At the r2SCAN level, FeO (#119) shows a volume per atom of 11.6 Å^3/atom. In the lab, FeO (R-3m) shows a volume of 10.07 Å³/atom (8 K, diffraction).
According to the RPA on a second structure type (on r2SCAN's orbitals), chalcopyrite LiInS2 (#122) (type: NaFeO2) has a ΔE_RPA (α-NaFeO2 type − this phase) of 30 meV atom⁻¹ and an abs(E_RPA − E_RPA(α-NaFeO2-type)) of 30 meV atom⁻¹.
At the r2SCAN+rVV10 level, WFeBi2 (#156) shows a ρ of 11.06 g/cc, an energy above the lowest-energy combination of other phases of 73 meV atom⁻¹, a cohesive energy Ec of 4.53 eV per atom and a DOS at EF of 0.35 per eV per atom.
At the r2SCAN level, Cr3Al2C (#213) shows a bulk elastic modulus of 130 GPa.
At the r2SCAN level, the (01-15) surface of HfN (R-3m) shows a work function φ of 3.29 eV. When HfN (Fm-3m) is measured, the work function is 3.7 eV.
At the r2SCAN level, a (100)-oriented surface of PrH3 (#44) shows a γ_surf of 0.89 J/m2.
According to r2SCAN, a (011)-oriented surface of Ba2SiTe4 (#11) has a γ_surf of 0.21 J/m2.
According to r2SCAN, the (111) surface of ZrRh2Pt (P4/mmm) has a work function φ of 4.66 eV.
At the r2SCAN level, the (110) surface of ScCuSn (F-43m) shows a γ_surf of 1.59 J/m2.
At the r2SCAN level, La3Co4Ni11 (#65) shows a bulk elastic modulus of 136 GPa.
At the r2SCAN level, SmMn2Ge2 (#139) (remark: 4f moments left out) shows a max. atomic moment of 3.59 μ_B, a magnetization of 0.00 T, an abs((N_↑ − N_↓)/(N_↑ + N_↓)) at EF of 0.00 % and an energy advantage of parallel spin alignment over the best alternative arrangement of -67 meV per magnetic atom. In experiments on it, the saturation moment per atom is 0.82 μB (ThCr2Si2-type body-centred tetragonal, single crystal, SQUID magnetometry).
At the r2SCAN level, ScTi3CoPd11 (#38) shows a ρ of 9.94 g/cc, an energy above the lowest-energy combination of other phases of 29 meV atom⁻¹, a cohesive energy Ec of 4.90 eV per atom and a DOS at EF of 0.30 per eV per atom.
According to r2SCAN+U+rVV10, NiSbO(PO4) (P21/c) has a computed minimum direct energy gap of 3.41 eV.
According to r2SCAN, a (100)-oriented surface of Y12FeCo4Pb (#71) has a work function φ of 2.94 eV.
At the r2SCAN level, Ti2(CN2)3 (#182) shows a ρ of 2.75 g/cc, an energy above the lowest-energy combination of other phases of 202 meV atom⁻¹ and a cohesive energy Ec of 6.07 eV per atom.
At the r2SCAN+rVV10 level, alpha-AgGaO2 (R-3m) shows a bulk elastic modulus of 166 GPa. In experiments on it, the bulk modulus is 172 GPa (delafossite, powder, high-pressure X-ray diffraction).
According to PBEsol+DMFT at 600 K with a fixed double counting, paramagnetic, V9InSn2 (#165) (double counting: fixed, bands: pbesol, kelvin: 600) has a gap in the paramagnetic DMFT spectral function of 0.0 eV, an effective mass enhancement from dynamical mean-field theory of 1.53, a DMFT electronic specific heat coefficient per formula unit of 84.5 mJ/(mol K²), a largest dynamically screened local magnetic moment along a single axis in the paramagnetic phase (DMFT) of 0.58 μ_B and a highest DMFT-calculated instantaneous local moment along the quantization axis of 2.03 μ_B.
At the r2SCAN level, Ba2NiAlN3 (#63) shows a volume per atom of 18.3 Å^3/atom.
At the r2SCAN+rVV10 level, AgAuRu2Se5 (R3m) shows a volume per atom of 21.0 Å^3/atom.
According to r2SCAN+rVV10, Cu2Se3 (P-1) has a magnetic moment of 0.00 μB per atom.
According to r2SCAN, Mn3AlC (Pm-3m) has a volume per atom of 12.4 Å^3/atom.
At the r2SCAN+rVV10 level, Zn2AlO2(AsO4) (#11) shows a ρ of 5.39 g/cc, an energy above the lowest-energy combination of other phases of 110 meV atom⁻¹ and a cohesive energy Ec of 4.67 eV per atom.
According to r2SCAN+rVV10, ordered InTe0.5Se2.5 (#1) has a volume per atom of 28.6 Å^3/atom.
At the HSE06 level, Li22Cu4O13 (#12) shows a computed minimum direct energy gap of 3.33 eV.